DFT results

| crystal | symmetry | system | functional | remark | result | expt. |
|---|---|---|---|---|---|---|
| Ga2AlAs3 | R3 | neutral As vacancy (site 2 of 4), 48-atom cell, from the pure elements | DFT-LDA | doubtful: it includes the strain energy of another functional's geometry | defect formation energy 3.67 eV | - |
| CaPdBN | P4/nmm | (100) surface, 5.6 Å film | PET-MAD-S 1.6 (machine-learned potential) | - | specific surface energy 1.36 J m⁻² | - |
| KTaO3 | Pm-3m | substitutional platinum on the tantalum site, 1 in 7 | HSE06 hybrid DFT | - | computed largest gap near EF 2.897 eV; computed E_LUMO − E_HOMO 0.566 eV; total spin moment per cell 1 μ_B; largest single-site spin moment (m_max) 0.414 μ_B | undoped KTaO3 (Pm-3m): band gap 3.4 eV |
| CoC4N2H8O4 | C2/m | neutral carbon vacancy (3-fold site), 38-atom cell | rVV10 | - | computed E_LUMO − E_HOMO 0.397 eV | - |
| Mg3ZnIn2 | P4/mmm | - | MACE-MPA-0 (machine-learned potential) | - | shear modulus (VRH average) 13.40 GPa; aggregate Young's modulus Y (VRH) 36.24 GPa; stiffness matrix element C11 58.64 GPa; stiffness matrix element C12 27.03 GPa; stiffness matrix element C13 36.12 GPa; stiffness matrix element C33 52.35 GPa | - |
| Pt2Ni3 | I4/mmm | (110) surface, 3.8 Å film | r2SCAN meta-GGA | - | magnetic moment 0.71 μB/atom | - |
| La2PtGa | P21/m | (100) surface, 5.7 Å film | r2SCAN meta-GGA | - | work function 2.63 eV | - |
| paolovite (Pd2Sn) | - | substitutional cobalt on the tin site, 1 in 8 | DFT (PBEsol) | - | cell parameter a 5.603 angstrom; b lattice parameter 4.226 angstrom; unit-cell edge length c 8.137 angstrom; avg. dopant–NN distance (10 neighbors) 2.709 angstrom; lattice volume change on a per-atom basis -2.293 % | - |
| zircon-type HfSiO4 | - | substitutional tungsten on the silicon site, 1 in 8 | DFT (PBEsol) | - | computed largest gap near EF 3.186 eV; computed E_LUMO − E_HOMO 0.566 eV | undoped HfSiO4 (amorphous): band gap 6.0 eV |
| W3RuIr2 | P4/mmm | - | vdW-DF-C09 | doubtful: it includes the strain energy of another functional's geometry | E_form -0.18 eV/atom | - |
| Rh2O3(II)-type Fe2O3 | Pbcn | - | r2SCAN meta-GGA | - | cell parameter a 7.468 angstrom; b lattice parameter 5.104 angstrom; unit-cell edge length c 5.258 angstrom | - |
| SrPt2O6 | P-31m | neutral platinum self-interstitial, 27-atom cell | SG4 | - | N(E) within ~0.4 eV of EF 0.461 states/eV per atom | - |
| Ag2CdSiS4 | Pmn21 | substitutional zinc on the cadmium site, 1 in 4 | r2SCAN meta-GGA | - | computed largest gap near EF 1.593 eV; computed E_LUMO − E_HOMO 1.593 eV | undoped Ag2CdSiS4 (Pmn21): band gap 2.56 eV (powder, diffuse reflectance) |
| Pd6Sb2P | P-62m | - | DFT (PBEsol) | - | E_form -0.44 eV/atom | - |
| Tl2HfSe3 | P21/m | (010) surface, 5.9 Å film | DFT (PBEsol) | - | CBM depth below vacuum 4.07 eV | - |
| Ga7P4As3 | Cm | substitutional sulfur on the arsenic site (site 2 of 3), 1 in 9 | r2SCAN+rVV10 | doubtful | substitution energy E_sub 0.45 eV | - |